DFT results

alpha-ditantalum carbide (space group #164), biaxial ε∥ = -3%, (10-10) plane; HSE06; computed band gap Eg: 0.0 eV [lab value: unstrained Ta2C (P-3m1): band gap = 0 eV (a metal, no gap)]
monoclinic SnAu2SbBi2 (space group #8), 1 GPa; r²SCAN; average DOS within approximately ±0.2 eV of the Fermi level: 0.300 states/eV per atom
triclinic C12H12N2Te2 (space group #2), 4 GPa; r²SCAN+D3(BJ); CBM effective mass: 0.81 mₑ
hexagonal PtCo4Fe (space group #191); HISS; net magnetization: 1.8 μB/atom
rhombohedral IrAsF6 (space group #148); BLYP; mean atomic volume: 15 Å³ per atom
cubic perovskite NiTlF3, +2% (110) biaxial strain, out-of-plane dimension fixed; MACE-MPA-0 (machine-learned potential); energy difference ΔE with respect to the unstrained lattice: 5.514 meV/atom; average in-plane stress (tensile positive): 2.945 GPa
trigonal WTaSi2C4 (space group #156); SCAN; average DOS within approximately ±0.2 eV of the Fermi level: 0.285 states/eV per atom
Sc4Ni6SnGe3 (space group Pm), at 1.5 GPa; mBEEF; computed band gap Eg: 0.0 eV
tetragonal Ni4Mo (space group #87), biaxial ε∥ = +2%, (110) plane; PET-OMAD-S (machine-learned potential); mean atomic volume: 11 Å³ per atom [lab value: unstrained Ni4Mo (I4/m): volume = 11.66 Å³/atom (diffraction)]
cubic dicobalt trioxide (space group #206); GGA-PBEsol; mean atomic volume: 9 Å³ per atom
hexagonal ZnCr2N (space group #194); optB88-vdW; lowest zone-centre optic mode frequency (negative when imaginary): 75.91 cm-1
monoclinic ordered Ta0.25Nb0.75As0.25P0.75 (space group #8); TPSS (remark: doubtful: it includes the strain energy of another functional's geometry); ΔHf: -0.9 eV per atom
Li7Ag2 (space group P-31m); r²SCAN; mass per unit volume: 2.773 g/cc; average nearest-neighbor distance: 2.804 Å; a-axis length: 5.101 Å; unit cell dimension c: 7.024 Å; average Li-site bond length (12 nearest neighbors): 2.934 Å
Sc6CoNi (space group Pmmm); r²SCAN (remark: doubtful: it includes the strain energy of another functional's geometry); ΔE vs. I4/mmm order: -50.80 meV/atom
orthorhombic Al4CoRhPt2 (space group #65); r²SCAN; mean atomic volume: 13 Å³ per atom
CaHgAs (space group C2/m); LDA; mean atomic volume: 24 Å³ per atom